Within DFT-HSE06, a nanosheet of Ge1 S1 Se1 (in the unit cell of SnSSe) is found to have a theoretical min. direct gap of 1.370 eV.

Within rev-vdW-DF2, Ge4 S1 Se2 Te1 [Pm, #6] is found to have a theoretical min. direct gap of 0.673 eV.

yttrium gallium aluminum nitride (YGa₄AlN₆) [P3m1, #156] was studied in PBE0@PBE, where its theoretical min. direct gap equals 3.541 eV.

wurtzite GaP (uniaxial strain ε = -0.5% along [112̄0]) was studied in GW (G0W0@PBE), where its theoretical min. direct gap equals 2.170 eV. In experiments on GaP (P63mc), the band gap is 2.19 eV (nanostructure, film, 10 K, photoluminescence excitation).

lead zirconium oxide (PbZrO₃) [P4mm, #99] ((001) biaxial strain, ε = +2%) was studied in RPBE, where its theoretical min. direct gap equals 2.608 eV.

Within PBE0@PBE, O4 Si1 Zr1 [P321, #150] (in the unit cell of GeSiO₄) is found to have a theoretical min. direct gap of 7.089 eV.

vanadium iridium tantalum oxide (VIr₂TaO₈) [Cmm2, #35] was studied in LAK, where its theoretical min. direct gap equals 0.518 eV.

A nanosheet of tungsten molybdenum sulfide (WMoS₄) (ΔL/L_0 = +3% along the in-plane direction orthogonal to a shortest lattice vector, other dimensions clamped) was studied in GLLB-SC, where its theoretical min. direct gap equals 2.226 eV.